Simulation summary

crystal; symmetry; case; measured; method; calculated min. direct gap [eV]
BaS2; I4/mcm; +1.5% biaxial strain in the (001) plane, other dimensions held; -; DD-r²SCANH; 3.323
litharge (PbO); -; +1.6% uniaxial strain along [100]; unstrained PbO (P4/nmm): smallest direct gap 2.84 eV (300 K, optical absorption); TM; 2.301